DFT results

| Compound | Space group | System | measured | Method | Remark | Result |
|---|---|---|---|---|---|---|
| CaN2 | I4/mmm | - | - | HSE12 | - | DOS near E_F (about ±0.2 eV) 0.305 states/eV per atom; average electron speed at the Fermi level 7.471 10⁵ m/s |
| ZnAlPS | R3m | - | - | mBJ | - | electron effective mass m* 0.41 m₀ |
| WSTe | R3m, rhombohedral | biaxial ε_∥ = -1.5%, (0001) plane | - | r2SCAN+D3(BJ) | - | volume per atom 20.9 Å³ per atom |
| Pd2In3 | P-3m1, trigonal | - | formation enthalpy = -276.2 kJ/mol (powder, 320 K, liquid-tin solution calorimetry) | r2SCAN+D3(BJ) | - | formation energy per atom -0.56 eV per atom |
| YFeAl2 | Cmcm, orthorhombic | - | - | r2SCAN | - | ρ 4.473 g cm⁻³; average nearest-neighbor distance ⟨d_NN⟩ 2.622 Å; cell parameter a 4.081 Å; lattice constant b 10.36 Å; length of lattice vector c 6.981 Å; average Fe-site bond length (9 nearest neighbors) 2.699 Å |
| K2PdH6 | Fm-3m, cubic | - | - | PET-OMAD-S (machine-learned potential) | - | lowest zone-centre optic mode frequency (negative when imaginary) 113.8 cm^-1 |
| V2Ta | P-3m1, trigonal | lattice parameters set to V2W values | - | HSE06 | - | DOS near E_F (about ±0.2 eV) 1.149 states/eV per atom; average electron speed at the Fermi level 3.528 10⁵ m/s |
| Sc5InN6 | Pmmm, orthorhombic | - | - | r2SCAN | without LO-TO splitting | top zone-centre optical mode 650 cm^-1 |
| CdYAsSe | R3m | - | - | HSE06 | - | calculated lowest direct bandgap 2.359 eV |
| CsRbZn2As2 | P-3m1, trigonal | - | - | r2SCAN | - | cell parameter a 4.241 Å; length of lattice vector c 11.38 Å; ρ 4.672 g cm⁻³; average nearest-neighbor distance ⟨d_NN⟩ 2.884 Å |
| RbCl3 | R-3m, rhombohedral | - | - | r2SCAN | without LO-TO splitting | top zone-centre optical mode 270 cm^-1 |
| MgHg3Se4 | P-43m | - | - | LDA | - | bulk elastic modulus 56 GPa |
| Cs2TiI2Br4 | I4/mmm, tetragonal | - | - | PBEsol | - | c33 14.81 GPa; c44 7.84 GPa; highest Gamma-point phonon wavenumber of the calculated cell 252.5 cm^-1; Hill-averaged Poisson ratio 0.271; aggregate compressional wave velocity V_P 2.049 km/s; shear sound speed (polycrystalline) 1.149 km/s |
| Ti2NbTa3N6 | R3 | on the lattice of Ti2NbMo3N6 | - | HSE06 | - | calculated band-gap energy 0.00 eV |
| MgLa2Y | P4mm | - | - | r2SCAN | - | DOS near E_F (about ±0.2 eV) 1.257 states/eV per atom; average electron speed at the Fermi level 2.905 10⁵ m/s |
| AgAs3 | R-3m, rhombohedral | - | - | PBEsol | - | formation energy per atom 0.15 eV per atom |
| Ba2ZrPbO6 | I4/m, tetragonal | - | - | revPBE0 | - | calculated band-gap energy 4.43 eV |
| Sr3Al2SnGe | Imm2, orthorhombic | - | - | vdW-DF3-opt2 | - | calculated band-gap energy 0.00 eV |
| Eu3Bi2 | P-3m1, trigonal | - | - | HSE06 | - | bulk elastic modulus 29 GPa |
| V2AuC | R-3m, rhombohedral | - | - | r2SCAN+SOC | - | formation energy per atom -0.48 eV per atom |
| MnCo3 | R-3m, rhombohedral | - | - | r2SCAN | - | lowest zone-centre optic mode frequency (negative when imaginary) 102.1 cm^-1 |
| ZrMoS4 | Pm, monoclinic | biaxial ε_∥ = +3%, (001) plane | - | HSE06+D3(BJ) | - | volume per atom 19.3 Å³ per atom |
| wurtzite InN | P63mc | +3% shear strain between [1-100] and [0001] | unstrained InN (P63mc): band gap = 0.7 eV (photoluminescence) | HSE06 | - | calculated band-gap energy 0.64 eV |
| Ge4O2SBr2 | C2/m | - | - | r2SCAN | - | ρ 4.389 g cm⁻³; average nearest-neighbor distance ⟨d_NN⟩ 2.198 Å; cell parameter a 14.72 Å; lattice constant b 3.741 Å; length of lattice vector c 7.441 Å; ∠(a, c) of the conventional cell 108.2 ° |